DFT results

Formula & Symmetry & System & experiment & Method & Remark & Result \\
\hline
cubic RbPbI$_3$ & #221 & - & RbPbI3 (Pnma): electronic permittivity = 4.82 (film, refractive index from interference) & DFT-PBE & doubtful & average high-frequency dielectric constant 5.264; direction-averaged n(0) 2.294 \\
cubic perovskite RbMgF$_3$ & - & - & - & DFT-r2SCAN & doubtful & harmonic average of the effective mass of holes over crystal directions 2.572 mₑ \\
Fe4S3F5 & Cmcm & - & - & DFT-r2SCAN & not the ground state & average DOS within approximately ±0.4 eV of the Fermi level 0.354 states/eV per atom; spin polarisation near the Fermi level -72.37 %; largest local spin magnetic moment μ$_{spin}$ 3.606 μ_B \\
rock salt PbTe & #225 & (110) in-plane biaxial strain of -1.5% & unstrained PbTe (Fm-3m): band gap = 0.31 eV (direct) & rev-vdW-DF2 & - & computed band gap E$_g$ 0.59 eV \\
thiospinel NiCo$_2$S$_4$ & - & uniaxially strained by +1.6% along [110] & - & DFT-PBE & - & average DOS within approximately ±0.4 eV of the Fermi level 0.541 states/eV per atom \\
SnSe & #225 & in the unit cell of SnS & unstrained SnSe (orthorhombic distorted rocksalt): band gap = 0.9 eV & revPBE & doubtful: the gap is so narrow that the bands may be crossed or inverted & computed band gap E$_g$ 0.12 eV \\
ordered AlP$_{0.5}$As$_{0.5}$ & #160 & [0001]–[1$\bar{1}$00] shear strain: +2.4% & - & HSE06@PBE & - & computed lowest direct band-gap energy E$_{dir}$ 2.857 eV \\
LiGaGe & #186 & - & volume = 17.07 Å³/atom (diffraction) & CHGNet 0.3.0 (machine-learned potential) & - & atomic volume 18.4 Å³/atom \\
fluorite CdF$_2$ & - & - & band gap = 8.0 eV (approximate) & GW (G0W0 from PBE) & - & computed band gap E$_g$ 5.40 eV \\
ordered Ga$_{0.5}$Al$_{0.5}$P & #156 & - & - & DFT-r2SCAN & - & min. optical phonon freq. at Γ (imag. as negative) 96.86 cm⁻¹; average high-frequency dielectric constant 8.314; direction-averaged n(0) 2.883 \\
ordered AlAs$_{0.5}$Sb$_{0.5}$ & #156 & (0001) in-plane biaxial strain of -2% & - & PET-OMat-S (machine-learned potential) & - & atomic volume 26.0 Å³/atom \\
Ba$_2$HgB$_2$O$_6$ & #166 & - & - & SevenNet-l3i5+D3(BJ) (machine-learned potential) & - & ΔH$_f$ -2.32 eV per atom \\
wurtzite AlN & #186 & uniaxially strained by +2.4% along [0001] & unstrained AlN (wurtzite, P63mc): a = 3.11, c = 4.97 Å, density = 3230 kg/m³ (300 K) & DFT-PBEsol & - & cell parameter a 3.100 angstrom; lattice parameter c 5.103 angstrom; ρ$_{calc}$ 3.206 g/cm^3; average nearest-neighbor distance 1.896 angstrom; minimum first-shell coordination distance d$_{min}$ of Al 1.896 angstrom; longest Al bond length in the first coordination shell 1.924 angstrom \\
Hf$_4$AuCu & #12 & (001) in-plane biaxial strain of -1% & - & MACE-MPA-0 (machine-learned potential) & - & atomic volume 19.4 Å³/atom \\
chalcopyrite LiInTe$_2$ & - & - & - & DFT-r2SCAN & - & CBM effective mass 0.25 mₑ \\
Ti$_6$BC$_3$ & #38 & - & - & r2SCAN+rVV10+SOC & - & average DOS within approximately ±0.2 eV of the Fermi level 0.788 states/eV per atom \\
TiSi2-type RuAl$_2$ & - & uniaxially strained by -2% along [100] & - & PET-MAD-S 1.6 (machine-learned potential) & without LO-TO splitting & highest optical phonon frequency at Γ 476 cm⁻¹ \\
LiFeN & P63mc & - & - & MACE-MPA-0 (machine-learned potential) & doubtful: it relaxed to a cell whose proportions differ from the given one's by over 8% & min. optical phonon freq. at Γ (imag. as negative) 32.09 cm⁻¹ \\
ordered CdSn$_{0.5}$Ge$_{0.5}$O$_3$ & #146 & (0001) in-plane biaxial strain of +0.8% & - & DFT (LDA) & - & CBM effective mass 0.14 mₑ \\
PbTiCSe & R3m & - & - & rev-vdW-DF2 & - & cell parameter a 3.798 angstrom; lattice parameter c 23.63 angstrom; ρ$_{calc}$ 5.839 g/cm^3; average nearest-neighbor distance 2.162 angstrom; minimum first-shell coordination distance d$_{min}$ of Ti 1.850 angstrom; longest Ti bond length in the first coordination shell 1.850 angstrom \\
ordered W$_{0.875}$Mo$_{0.125}$ & #115 & uniaxially strained by -1.6% along [001] & - & DFT-PBE & - & average DOS within approximately ±0.2 eV of the Fermi level 0.341 states/eV per atom; total energy per atom referenced to zero strain 7.305 meV/atom; σ (uniaxial, tension positive) -8.849 GPa \\
MnCo$_6$Pt & #123 & uniaxially strained by +1% along [110] & - & DFT-PBEsol & doubtful & cell parameter a 3.547 angstrom; lattice parameter c 7.018 angstrom; ρ$_{calc}$ 11.35 g/cm^3; average nearest-neighbor distance 2.457 angstrom; minimum first-shell coordination distance d$_{min}$ of Mn 2.443 angstrom; longest Mn bond length in the first coordination shell 2.520 angstrom \\
BaMnS$_3$ & #194 & FM spin arrangement & - & DFT-PBEsol & doubtful & average DOS within approximately ±0.2 eV of the Fermi level 0.176 states/eV per atom; spin polarisation near the Fermi level -28.25 % \\
IrPt$_2$Ni$_5$Si$_8$ & #6 & (001) in-plane biaxial strain of +2.4%, no out-of-plane cell relaxation & - & DFT-PBEsol & - & average nearest-neighbor distance 2.329 angstrom; minimum first-shell coordination distance d$_{min}$ of Ni 2.260 angstrom; longest Ni bond length in the first coordination shell 2.845 angstrom \\